{"formula": "GaAs5Se6Te3", "sg": "P3m1", "case": "(0001) biaxial strain, ε = +3%", "xc": "MACE-MPA-0+D3(BJ) (machine-learned potential)", "cell volume per atom [Å³ per atom]": 24.3}
{"formula": "Ag7Zr6F31", "sg": "R-3", "case": "+0.5% uniaxial strain along [11-20]", "xc": "DFT-PBEsol", "cell volume per atom [Å³ per atom]": 12.4, "experiment": "unstrained Ag7Zr6F31 (R-3): volume 12.61 Å³/atom (diffraction)"}
{"formula": "K4Na2AsBi", "sg": "P-6m2", "xc": "DFT-HSE06", "cell volume per atom [Å³ per atom]": 36.1}
{"formula": "ScIn2BN4", "sg": "R3m", "xc": "DFT-PBEsol", "cell volume per atom [Å³ per atom]": 12.8}
{"formula": "lanthanum zirconate", "sg": "Fd-3m", "case": "(111) biaxial strain, ε = -1.2%", "xc": "PET-OMat-S (machine-learned potential)", "cell volume per atom [Å³ per atom]": 14.3, "experiment": "unstrained La2Zr2O7 (Fd-3m): volume 14.26 Å³/atom (diffraction)"}
{"formula": "molybdenum mononitride", "sg": "Pnma", "xc": "DFT-PBEsol", "cell volume per atom [Å³ per atom]": 9.8, "experiment": "MoN (P63mc): volume 10.01 Å³/atom (diffraction)"}
{"formula": "W2MoCrN4", "sg": "P-62m", "xc": "DFT-PBEsol", "cell volume per atom [Å³ per atom]": 9.4}
{"formula": "TiNi4Al5", "sg": "P4/mmm", "case": "-2% biaxial strain in the (001) plane", "xc": "DFT-r2SCAN", "cell volume per atom [Å³ per atom]": 12.4}
{"formula": "Li2HCl", "sg": "R-3m", "xc": "DFT-PBEsol", "cell volume per atom [Å³ per atom]": 12.8}
{"formula": "Li4B4TeSSe6", "sg": "P1", "xc": "BEEF-vdW", "cell volume per atom [Å³ per atom]": 18.3}
{"formula": "Mg3TaS4", "sg": "Cmmm", "xc": "DFT-r2SCAN", "cell volume per atom [Å³ per atom]": 16.9}
{"formula": "Cr7Ge", "sg": "Pm-3", "xc": "DFT-HSE06", "cell volume per atom [Å³ per atom]": 11.4}
{"formula": "InGa6N4As3", "sg": "R3m", "xc": "MACE-MPA-0 (machine-learned potential)", "cell volume per atom [Å³ per atom]": 17.1}
{"formula": "CaCo2AsP", "sg": "I4mm", "xc": "HISS", "cell volume per atom [Å³ per atom]": 14.8}
{"formula": "MnNi2P", "sg": "P4/mmm", "xc": "PET-OMat-S (machine-learned potential)", "cell volume per atom [Å³ per atom]": 11.0}
{"formula": "RbFeZn3F9", "sg": "P-6c2", "xc": "PBE+U", "cell volume per atom [Å³ per atom]": 19.0}
{"formula": "Rb2LaYO4", "sg": "P2/m", "xc": "DFT-r2SCAN", "cell volume per atom [Å³ per atom]": 18.4}
{"formula": "Sr3MgO", "sg": "Pm-3m", "xc": "DFT-r2SCAN", "cell volume per atom [Å³ per atom]": 30.0}
{"formula": "AlB2-type manganese diboride", "xc": "DFT-r2SCAN", "remark": "not the ground state", "cell volume per atom [Å³ per atom]": 7.9, "experiment": "volume 7.93 Å³/atom (diffraction)"}
{"formula": "Sc2Sn3N4", "sg": "P-3m1", "xc": "vdW-DF3-opt1", "cell volume per atom [Å³ per atom]": 14.4}
{"formula": "HfZr4C4As", "sg": "I4/mmm", "xc": "SevenNet-l3i5 (machine-learned potential)", "cell volume per atom [Å³ per atom]": 14.5}
{"formula": "InGa5Al2P2As6", "sg": "Fmm2", "case": "(001) biaxial strain, ε = -3%", "xc": "DFT-PBEsol", "cell volume per atom [Å³ per atom]": 22.0}
{"formula": "SnGe3Te4", "sg": "Pmmm", "xc": "DFT-PBEsol", "cell volume per atom [Å³ per atom]": 27.0}
{"formula": "V2Co", "sg": "I4/mcm", "xc": "DFT-r2SCAN", "cell volume per atom [Å³ per atom]": 12.4}
{"formula": "Cs2TiF2Br4", "sg": "C2/m", "xc": "SevenNet-0+D3(BJ) (machine-learned potential)", "cell volume per atom [Å³ per atom]": 32.2}
{"formula": "Hf2MoPt", "sg": "P4/mmm", "xc": "DFT-r2SCAN", "cell volume per atom [Å³ per atom]": 18.0}
{"formula": "antiperovskite Ca3SnO", "sg": "Pm-3m", "case": "at 1 GPa", "xc": "DFT-PBEsol", "cell volume per atom [Å³ per atom]": 21.4, "experiment": "Ca3SnO (Pm-3m) at ambient pressure: volume 22.59 Å³/atom (diffraction)"}
{"formula": "ZrSnSe2Te2", "sg": "P-3m1", "case": "(0001) biaxial strain, ε = -1.5%", "xc": "r2SCAN+D3(BJ)", "cell volume per atom [Å³ per atom]": 28.5}
{"formula": "NiZn7", "sg": "Fm-3m", "case": "(111) biaxial strain, ε = -1.2%", "xc": "DFT-r2SCAN", "cell volume per atom [Å³ per atom]": 13.1}
{"formula": "eta2-AlCu", "sg": "C2/m", "case": "+0.75% biaxial strain in the (001) plane", "xc": "DFT-PBEsol", "cell volume per atom [Å³ per atom]": 13.8, "experiment": "unstrained AlCu (C2/m): volume 14.03 Å³/atom (diffraction)"}
{"formula": "Rb3ReO4", "sg": "Imm2", "case": "-1.2% uniaxial strain along [001]", "xc": "DFT-PBEsol", "cell volume per atom [Å³ per atom]": 21.6}
{"formula": "CuGaSi2O6", "sg": "R3", "case": "(0001) biaxial strain, ε = +1%", "xc": "DFT-PBEsol", "cell volume per atom [Å³ per atom]": 9.0}